DFT-HSE06 predicts that rhombohedral SrBi₂SnO₆ (space group R3) (remark: doubtful: the cells may differ in a second way, such as a distortion that only some of them made, so their differences needn't come from the stated change) has a calculated band gap of 4.2 eV. When unstrained Ta2O5 (phase not stated) is measured, the band gap is 4.2 eV (300 K). DSH predicts that Ta2O5 (space group Cmmm) (+5.4% shear strain between [001] and [100]) has a calculated band gap of 4.6 eV. DFT-HSE06 predicts that trigonal CdCu₇S₅Se₃ (space group P3m1) has a calculated band gap of 0.0 eV. DFT (LDA) gives Zr3TiNb2Ge4 (space group Amm2) (+6.75% shear strain between [001] and [010]) a calculated band gap of 0.0 eV. DFT-HSE06 predicts that rhombohedral dititanium trisulfide (space group R-3) (+3% [11-20] uniaxial strain) has a calculated band gap of 0.0 eV. In experiments on unstrained CdS (sphalerite, F-43m), the band gap is 2.42 eV (298 K). DFT-HSE06 predicts that cubic cadmium monosulfide (space group F-43m) (+1% [110] uniaxial strain) has a calculated band gap of 2.1 eV. HSE06+D3(BJ) predicts that trigonal HfTa₂S₂Se₄ (space group P3m1) (+4.5% biaxial strain parallel to (0001)) has a calculated band gap of 0.0 eV. DFT-HSE06 predicts that monoclinic MgAg₂MnO₄ (space group P2/m) ((001) in-plane biaxial strain of -2.25%, no out-of-plane cell relaxation) has a calculated band gap of 1.5 eV. DFT-HSE06 gives triclinic Mg₂MnTeO₆ (space group P1) (parallel spin alignment) a calculated band gap of 2.2 eV. r2SCAN+D4 predicts that monoclinic BaSrCuAsO (space group Cm) (remark: doubtful: a label or description may not fit the structure that was computed) has a calculated band gap of 0.7 eV. DFT-HSE06 gives monoclinic ordered Sc₃Sn₀.₅Ge₀.₅Se₂ (space group C2/m) (at the lattice parameters of Sc₆SnGeS₄) a calculated band gap of 0.0 eV. Experimentally, unstrained WS2 (3R, R3m) has an optical gap of 2.07 eV. r2SCAN+D3(BJ) predicts that 3R-WS2 (space group R3m) (+1.5% uniaxial strain along [1-100], other dimensions held) has a calculated band gap of 1.1 eV. DFT-HSE06 predicts that tetragonal Fe₂PtNiN (space group P4/mmm) (at a pressure of 15 GPa) has a calculated band gap of 0.0 eV. GAM gives tetragonal Hf₃ScP₂ (space group P-4m2) (at the lattice parameters of Hf₃ScAs₂) a calculated band gap of 0.0 eV. HSEsol predicts that rhombohedral In₃Se (space group R-3m) has a calculated band gap of 0.0 eV. DFT (LDA) predicts that rhombohedral Ga₃AlN₃P (space group R3m) (-1.5% biaxial strain parallel to (0001)) (remark: doubtful: the gap is so narrow that the bands may be crossed or inverted) has a calculated band gap of 0.1 eV. rVV10 predicts that orthorhombic C₂N₂Te₃ (space group Pnma) has a calculated band gap of 1.3 eV. HSE06+D3(BJ) predicts that orthorhombic Mo₂ZrSnS₈ (space group Amm2) has a calculated band gap of 0.0 eV. DFT-HSE06 gives cubic La₃Cu₃Bi₄ (space group I-43d) a calculated band gap of 0.5 eV. optPBE-vdW predicts that orthorhombic Ca₃Y (space group Cmmm) has a calculated band gap of 0.0 eV. DFT-HSE06 gives Na2Hg2CaBi2 (space group R-3m) (+2% biaxial strain in the (0001) plane, other dimensions held) a calculated band gap of 0.0 eV. DFT-HSE06 gives tetragonal Sr₂NiO₄ (space group I4/mmm) (spin-paired calculation) a calculated band gap of 0.0 eV. revPBE0 predicts that MgPb3S3Se (space group R3m) (+4.5% biaxial strain in the (0001) plane, other dimensions held) has a calculated band gap of 1.9 eV. Experimentally, unstrained BaNb2O6 (C2221) has a band gap of 3.84 eV (powder, diffuse reflectance). DFT-r2SCAN gives orthorhombic barium metaniobate (space group Pmma) (+1.6% biaxial strain parallel to (010)) a calculated band gap of 2.3 eV.